Computed values

Al2B3N4Sb (space group Imm2, No. 44) by DFT-LDA => volume per atom 10.3 Å^3/atom
Ti2ZnGa3 (space group R-3m) by vdW-DF2 => volume per atom 16.7 Å^3/atom
RuNi3 (space group I4/mmm) by r2SCAN+rVV10 => volume per atom 11.1 Å^3/atom
NaYW2O8 (space group I-4, No. 82) by r2SCAN meta-GGA => volume per atom 12.6 Å^3/atom
HgS (space group P63mc) by DFT (PBEsol) => volume per atom 25.4 Å^3/atom [observed: HgS (F-43m): volume 25.05 Å³/atom (diffraction)]
Na2ThAu2Se4 (space group C2/m, No. 12) by PET-MAD-S 1.6 (machine-learned potential) => volume per atom 24.6 Å^3/atom
CaLaRu2Sn2 (space group P4mm), +1.5% biaxial strain in the (001) plane by HSE12s => volume per atom 24.8 Å^3/atom
K2ZnGeO4 (space group I-4, No. 82) by SevenNet-l3i5 (machine-learned potential) => volume per atom 15.9 Å^3/atom
Sn2AsS (space group R-3m, No. 166) by DFT (PBEsol) => volume per atom 23.3 Å^3/atom
Mg2Zn2STe3 (space group Pmm2, No. 25), +2% strain applied along the [100] axis by r2SCAN meta-GGA => volume per atom 28.6 Å^3/atom
Cd3ZnS3Te (space group R3m, No. 160) by r2SCAN+rVV10 => volume per atom 25.6 Å^3/atom
NaYSeTe (space group I212121, No. 24), (001) biaxial strain, ε = -0.8% by DFT (PBEsol) (remark: doubtful: it relaxed to a cell whose proportions differ from the given one's by over 8%) => volume per atom 31.3 Å^3/atom
LaMnSi2 (space group Cmcm, No. 63) by HSE12s => volume per atom 20.5 Å^3/atom [observed: volume 18.86 Å³/atom (293 K, diffraction)]
Sr2ZrTiO6 (space group C2/m, No. 12), (001) biaxial strain, ε = -0.8% by r2SCAN+D3(BJ)-ATM => volume per atom 12.7 Å^3/atom
CrTiSi3C5 (space group P3m1, No. 156) by r2SCAN meta-GGA => volume per atom 11.1 Å^3/atom
V3NbN4 (space group Pmm2, No. 25) by SevenNet-0 (machine-learned potential) => volume per atom 9.5 Å^3/atom
NaMgAu2In2 (space group P-3m1) by PET-MAD-S 1.6 (machine-learned potential) => volume per atom 21.0 Å^3/atom
SrCaZnBiAs (space group Cmc21, No. 36) by r2SCAN meta-GGA => volume per atom 28.0 Å^3/atom
2H-TaSe2 (space group P63/mmc) by r2SCAN+D3(BJ) => volume per atom 22.3 Å^3/atom [observed: volume 21.58 Å³/atom (diffraction)]
hexagonal close-packed strontium by r2SCAN meta-GGA => volume per atom 57.1 Å^3/atom [observed: Sr (Fm-3m): volume 56.32 Å³/atom (diffraction)]
Y3GaAl2N6 (space group P3m1, No. 156) by r2SCAN meta-GGA => volume per atom 14.4 Å^3/atom
HfTi4Mn (space group C2/m), -1.2% biaxial strain in the (001) plane by MACE-MPA-0 (machine-learned potential) => volume per atom 16.4 Å^3/atom
orthorhombic perovskite lanthanum scandate, (001) biaxial strain, ε = +1.6% by SCAN+rVV10 => volume per atom 13.5 Å^3/atom [observed: unstrained LaScO3 (Pnma): volume 13.31 Å³/atom (diffraction)]
CaCu2SiO4 (space group I-42m, No. 121) by HSE06 hybrid DFT (remark: doubtful: it relaxed to a cell whose proportions differ from the given one's by over 8%) => volume per atom 12.1 Å^3/atom